DFT results

We ran PBE+U on N_O (site 2 of 3) in monoclinic TiGe3O8 in C2/m, monoclinic (x_N = 6.25%) and found that its cell spin magnetic moment is 0.999 μ_B and its largest on-site spin moment is 0.575 μ_B. When trigonal ordered Al0.5In1.5NAs in P3m1, trigonal is calculated with MACE-MPA-0 (machine-learned potential) (remark: doubtful: the cell and its end members may not have kept one structure), the energy relative to the composition-weighted average of Al2NAs and In2NAs in their P3m1 forms is 87.45 meV atom⁻¹. When the (001) surface of In in Fm-3m (14.4 Å film) is calculated with PBE, the average nearest-neighbor distance is 3.337 Å, the film thickness t from the outermost nuclear positions is 11.78 Å and the smallest interatomic separation is 3.335 Å. We ran LDA on neutral H_i in 2H graphite (C) (48-atom simulation cell, with respect to the elemental phases) (remark: doubtful: it includes the strain energy of another functional's geometry) and found that its formation energy is 1.2 eV. We ran PBEsol on the (001) facet of rock salt ScN (4.5 Å thin film) and found that its electron affinity (EA) is 3.0 eV. When the (110) facet of tetragonal Ga2CoRu in P4/mmm, tetragonal (4.1 Å thin film) is calculated with PBEsol, the density of states at the Fermi energy is 1.681 states/eV per atom. When Sb_Te in rock salt SnTe in Fm-3m, cubic (1 in every 16 substituted) is calculated with PBEsol, the lattice constant a is 6.268 Å, the ⟨dNN⟩ (dopant site, 6-fold coordination) is 3.061 Å and the volume change per atom is -1.151 %. We ran LDA on Fe substituting for Ga in InGaTe2 in P-6m2 (1 in 8) (remark: doubtful: the moment doesn't fit the electron count, so bands are partly filled on this k-mesh) and found that its cell spin magnetic moment is 3.397 μ_B and its largest on-site spin moment is 3.226 μ_B. When orthorhombic Ni3CoSi8 in Pmmm, orthorhombic is calculated with PBE, the mean density of states in a window of roughly ±0.4 eV centred on EF is 0.209 states/eV per atom. We ran PBEsol on HfZr5CN5 in Cm and found that its mean density of states in a window of roughly ±0.4 eV centred on EF is 0.292 states/eV per atom and its energy relative to the composition-weighted average of Hf6CN5 and Zr6CN5 in their C2/m forms is -3.520 meV atom⁻¹. We ran PBE on a (101) thin film of CoMo (slab thickness ca. 8 Å, Miller indices {111} in the underlying cubic lattice, Ni substitution at the outermost Co positions) and found that its mean density of states in a window of roughly ±0.2 eV centred on EF is 0.904 states/eV per atom. We ran PBE on the (0001) facet of dhcp Co (4.0 Å thin film) and found that its magnetic moment per atom is 1.7 μB per atom. We ran MACE-MPA-0+D3(BJ) (machine-learned potential) on In2AlGaP3As in Pm and found that its volume per atom is 24 Å3/atom. We ran PBE on C substituting for B in Mo3B2 in P4/mbm (1 in 12) and found that its substitutional energy is 1.9 eV. When Ga_Ge (next to 6 Co and 3 Ti) in trigonal Co3Ti3Ge2Si in P3, trigonal (1 in every 6 substituted) is calculated with rSCAN (remark: doubtful: it includes the strain energy of another functional's geometry), the substitutional energy is 0.4 eV. We ran PBE on the (010) surface of Pt2GeSi in P21/m (7.3 Å film) and found that its mean density of states in a window of roughly ±0.2 eV centred on EF is 0.401 states/eV per atom. We ran PBE on the (001) facet of cubic SnOS in P213, cubic (5.7 Å thin film) (remark: doubtful: it includes the strain energy of another functional's geometry) and found that its surface energy is 0.1 J m-2. When Cs3RbBr2I2 in I4mm is calculated with revPBE, the volume per atom is 50 Å3/atom. When Mg2ZnAs2P4 in P-42m is calculated with PBEsol (remark: doubtful: it includes the strain energy of another functional's geometry), the energy relative to the composition-weighted average of Mg3As2P4 and Zn3As2P4 in their P-43m forms is 0.917 meV atom⁻¹. When a neutral C vacancy (site 7 of 8) in HfSi7C8 in Pm (32-atom cell) is calculated with r²SCAN+rVV10 (remark: doubtful: the moment doesn't fit the electron count, so bands are partly filled on this k-mesh), the cell spin magnetic moment is 0.625 μ_B and the largest on-site spin moment is 0.034 μ_B. When a neutral Ti vacancy (next to 6 N) in Ti5CN4 in C2/m (30-atom cell) is calculated with PBEsol, the average outward relaxation of the first-neighbor shell around the defect is 0.078 Å and the maximum displacement of a host atom from its unrelaxed position is 0.113 Å. When FeB-type LaSi is calculated with PBEsol, the formation energy is -0.8 eV per atom. Measurements on it find a formation enthalpy of -130 kJ/mol, or -0.65 eV/atom (298 K). We ran optB86b-vdW on rhombohedral Fe7Nb3Ta3 in R3m, rhombohedral (remark: doubtful: it includes the strain energy of another functional's geometry) and found that its energy relative to the composition-weighted average of Ta6Fe7 and Nb6Fe7 in their R-3m forms is 1.301 meV atom⁻¹. We ran PBEsol on the (0001) facet of trigonal Te in P3121, trigonal (18.0 Å thin film) and found that its surface energy is 0.4 J m-2. We ran PET-MAD-S 1.6 (machine-learned potential) on the (110) facet of cubic GaSc in Pm-3m, cubic (4.7 Å thin film) and found that its surface energy is 1.2 J m-2. When MnP-type CrP in Pnma is calculated with r2SCAN, the formation energy is -0.4 eV per atom. In the lab, it shows a formation enthalpy of -124 kJ/mol, or -0.643 eV per atom (give or take 0.044, at 298 K, by chemical transport). We ran r²SCANh on C substituting for N (site 4 of 4) in GeSi2N4 in R3m (1 in 16) (remark: doubtful: the moment doesn't fit the electron count, so bands are partly filled on this k-mesh) and found that its computed largest gap near EF is 2.058 eV, its computed occupied-unoccupied gap is 0.000 eV, its cell spin magnetic moment is 0.778 μ_B and its largest on-site spin moment is 0.284 μ_B. We ran PBEsol on the (001) facet of monoclinic BaSeS3 in P21/m, monoclinic (13.6 Å thin film) and found that its average nearest-neighbor distance is 2.403 Å, its film thickness t from the outermost nuclear positions is 11.81 Å and its smallest interatomic separation is 2.178 Å. We ran PBEsol on rhombohedral BiBa6Na2SbO12 in R-3, rhombohedral and found that its reciprocal of the direction-averaged inverse hole effective mass is 2.263 mₑ. We ran PBE on the (11-20) facet of trigonal Al2InP3 in P3m1, trigonal (8.0 Å thin film) and found that its surface energy is 0.7 J m-2. When the (100) facet of orthorhombic ordered Ga0.4Al0.6As in Imm2, orthorhombic (4.1 Å thin film) is calculated with PBE, the valence band maximum below the vacuum level is 5.5 eV. We ran PBEsol on monoclinic ordered W0.5Mo0.5Si2 in P21/m, monoclinic and found that its mean density of states in a window of roughly ±0.4 eV centred on EF is 0.120 states/eV per atom.